{"compound": "CePt2Si2", "space_group": "P4/nmm, #129", "method": "PET-OMat-S (machine-learned potential)", "formation enthalpy [eV/atom]": -1.1}
{"compound": "TlSe-type thallium indium disulfide", "expt.": "TlInS2 (P63/mmc): volume = 23.43 Å³/atom (diffraction)", "method": "DFT (LDA)", "mean atomic volume [Å^3/atom]": 24}
{"compound": "ordered In0.5GaAl0.5O3", "space_group": "R3, #146", "method": "DFT-PBE", "remark": "without LO-TO splitting", "top zone-centre optical mode [cm-1]": 645}
{"compound": "CaCd2As2", "space_group": "P-3m1, #164", "method": "SevenNet-0 (machine-learned potential)", "min. optical phonon freq. at Γ (imag. as negative) [cm-1]": 56.78}
{"compound": "TiPdSi2", "space_group": "P2_1/m, #11", "method": "DFT-r2SCAN", "N(E) within ~0.2 eV of E_F [states/eV per atom]": 0.286}
{"compound": "ordered Na0.5Li1.5Se", "space_group": "Cmme, #67", "method": "PET-OMat-S (machine-learned potential)", "min. optical phonon freq. at Γ (imag. as negative) [cm-1]": -114.4}
{"compound": "ZrNbSe2Te2", "system": "2D slab", "method": "MACE-MPA-0 (machine-learned potential)", "formation enthalpy [eV/atom]": -0.9}
{"compound": "ordered Hg0.25Mg0.75S0.5Se0.5", "space_group": "P3m1, #156", "method": "DFT-r2SCAN", "mean atomic volume [Å^3/atom]": 25}
{"compound": "CdZn2S3", "space_group": "R3", "method": "HSE06@PBE", "calculated minimum direct energy gap [eV]": 2.606}
{"compound": "ZrTiSn2S8", "system": "sheet", "method": "DFT-r2SCAN", "E_vac − E_CBM [eV]": 6.3}
{"compound": "ordered Mg0.6Zn0.4O", "space_group": "R-3m, #166", "method": "DFT-r2SCAN", "average electron effective mass [m_0]": 0.36}
{"compound": "ZrHf2SSe5", "space_group": "P3m1, #156", "system": "+1% [0001] uniaxial strain, lateral dimensions fixed", "method": "HSE06@PBE", "calculated minimum direct energy gap [eV]": 2.155}
{"compound": "ordered Hf0.25Ti0.75O2", "space_group": "C222, #21", "method": "GFN1-xTB (tight binding)", "remark": "doubtful", "hole effective mass (harmonic mean over directions) [m_0]": 3.734}
{"compound": "InAlS3", "space_group": "Cm, #8", "system": "-3% [010] uniaxial strain, lateral dimensions fixed", "method": "DFT (LDA)", "hole effective mass (harmonic mean over directions) [m_0]": 0.555}
{"compound": "low quartz (silica)", "system": "+2% uniaxial deformation along [0001]", "expt.": "unstrained SiO2 (P3221): volume = 12.55 Å³/atom (diffraction)", "method": "DFT-PBEsol", "mean atomic volume [Å^3/atom]": 13}
{"compound": "bismuth selenide", "system": "2D slab", "method": "DFT-PBE", "valence band maximum below the vacuum level [eV]": 5.7}